Calculated properties

At the PET-MAD-S 1.6 (machine-learned potential) level, titanium monosilicide (TiSi) (space group Cmmm) (+1.6% uniaxial strain along [001]) shows a volume of 14.6 Å3/atom.

According to PBEsol, La3LuO6 (space group Cm) has a volume of 15.1 Å3/atom.

According to PBE, PbZn3Se2Te2 (space group Pm) has a volume of 29.3 Å3/atom.

At the r2SCAN level, CaGa2PbO6 (space group R-3) (at 3 GPa) shows a volume of 13.3 Å3/atom.

At the LDA level, SrAu5 (space group P6/mmm) shows a volume of 20.5 Å3/atom. When SrAu5 (P6/mmm) is measured, the volume is 21.10 Å³/atom (diffraction).

According to PBE+D3(BJ), W3MoTe8 (space group Pm) (at 1.5 GPa) has a volume of 23.9 Å3/atom.

At the PET-MAD-S 1.6 (machine-learned potential) level, W2MoGe3Si3 (space group I4mm) (-2% biaxial strain in the (001) plane) shows a volume of 13.7 Å3/atom.

At the PBEsol level, Ge3Si3N8 (space group P-6) (+1% uniaxial strain along [0001]) shows a volume of 11.4 Å3/atom.

According to PET-OMat-S (machine-learned potential), ZrGe3O8 (space group C222) (-1% biaxial strain in the (100) plane) has a volume of 11.7 Å3/atom.

According to PET-MAD-S 1.6 (machine-learned potential), tantala (Ta2O5) (space group Cmmm) (+1% biaxial strain in the (100) plane) has a volume of 14.0 Å3/atom. Experimentally, unstrained Ta2O5 (Pmmm) has a volume of 12.73 Å³/atom (diffraction).

According to EAM (force field), CuAl3 (space group P4/mmm) has a volume of 15.5 Å3/atom.

According to PBEsol, Ge5Si7 (space group P3m1) (+2% uniaxial strain along [1-100]) has a volume of 21.4 Å3/atom.

At the PET-OMat-S (machine-learned potential) level, wurtzite CuCl (space group P63mc) shows a volume of 19.7 Å3/atom. Experimentally, it has a volume of 21.25 Å³/atom (diffraction).

According to LDA, MoOS (space group P4/nmm) (remark: doubtful: it relaxed to a cell whose proportions differ from the given one's by over 8%) has a volume of 13.2 Å3/atom.

According to GFN1-xTB (tight binding), SnSi3C2Ge2 (space group P3m1) has a volume of 16.5 Å3/atom.

At the rigid-ion Morse (force field) level, MgZn3O4 (space group Amm2) (+0.75% uniaxial strain along [001]) shows a volume of 12.3 Å3/atom.